PET-MAD-S 1.6 (machine-learned potential) predicts that Pt₃SbSnZn₃ (#25) (+0.75% (100) biaxial strain) (remark: doubtful: it relaxed to a cell whose proportions differ from the given one's by over 8%) has a strain energy of 0.631 meV per atom and a mean in-plane stress (negative in compression) of 0.810 GPa.
PET-MAD-S 1.6 (machine-learned potential) predicts that yttrium niobate (#13) (+0.8% (001) biaxial strain) has a cell volume per atom of 12.4 A^3/atom. Measurements on unstrained YNbO4 (C2/c) find a volume of 12.22 Å³/atom (diffraction).
DFT-PBE predicts that Ti3SnC4 (P-43m) (remark: doubtful: it includes the strain energy of another functional's geometry) has a formation enthalpy of 0.10 eV per atom.
DFT-PBE predicts that ordered In₁.₅Al₀.₅NSb (#35) (3 GPa) has a density of states within about 0.2 eV of the Fermi energy of 0.265 states/eV per atom.
DFT-PBEsol predicts that AlCo₂Pt (#47) (-0.8% (100) biaxial strain) has a net spin moment of 0.61 Bohr magnetons per atom.
GFN1-xTB (tight binding) predicts that ordered Sn₀.₁₂₅Si₀.₈₇₅C (#160) (-0.5% (0001) biaxial strain) has a directionally averaged hole effective mass (harmonic mean) of 1.426 m_e.
DFT (LDA) predicts that hexagonal-diamond germanium (#194) (+2.4% (0001) biaxial strain) (remark: without LO-TO splitting) has a highest optical phonon frequency at Γ of 288 1/cm. As measured, unstrained Ge (4-layer polytype, P63/mmc) has a highest zone-centre phonon of 299 cm⁻¹ (powder, Raman).
DFT (LDA) predicts that Fe₄LaP₁₂ (#204) has a ρ of 5.314 g cm⁻³, an avg. NN distance rNN of 2.256 Å, a unit-cell parameter a of 7.712 Å and an average distance from the La site to its 12 nearest neighbors of 2.966 Å. When it is measured, the density is 5.08 g/cm³ (X-ray density, X-ray diffraction) and a = 7.832 Å (powder).